Computed values

[GGA-PBEsol] thorium oxide [Fm-3m, no. 225] (remark: without LO-TO splitting): highest optical phonon frequency at Γ = 451 cm⁻¹; vs expt.: highest zone-centre phonon = 465.7 cm⁻¹ (Raman)
[r2SCAN meta-GGA] AgPdTi2 [P4/mmm, no. 123] (remark: without LO-TO splitting): highest optical phonon frequency at Γ = 230 cm⁻¹
[rVV10] CIN [R3m, no. 160] (remark: without LO-TO splitting): highest optical phonon frequency at Γ = 2142 cm⁻¹; vs expt.: highest zone-centre phonon = 2172 cm⁻¹ (78 K, Raman)
[GGA-PBEsol] europium dicarbide [I4/mmm, no. 139], biaxially strained by +1% in the (001) plane (remark: without LO-TO splitting): highest optical phonon frequency at Γ = 1736 cm⁻¹; vs expt.: unstrained EuC2 (C2/c): highest zone-centre phonon = 1837 cm⁻¹ (powder, Raman)
[r2SCAN meta-GGA] In2PdNi [P4/mmm], +4.5% shear strain between [001] and [100] (remark: without LO-TO splitting): highest optical phonon frequency at Γ = 200 cm⁻¹
[r2SCAN meta-GGA] wolframite-type indium orthotantalate, [100]–[010] shear strain: +6.75% (remark: without LO-TO splitting): highest optical phonon frequency at Γ = 829 cm⁻¹; vs expt.: unstrained InTaO4 (P2/c): highest zone-centre phonon = 829 cm⁻¹ (powder, Raman scattering)
[MACE-MPA-0 (machine-learned potential)] ZrHf3CN3 [P4/mmm, no. 123] (remark: without LO-TO splitting): highest optical phonon frequency at Γ = 476 cm⁻¹
[HISS] NiZr2Hf [P4/mmm, no. 123], fixed HfZr2Pd cell (remark: without LO-TO splitting): highest optical phonon frequency at Γ = 169 cm⁻¹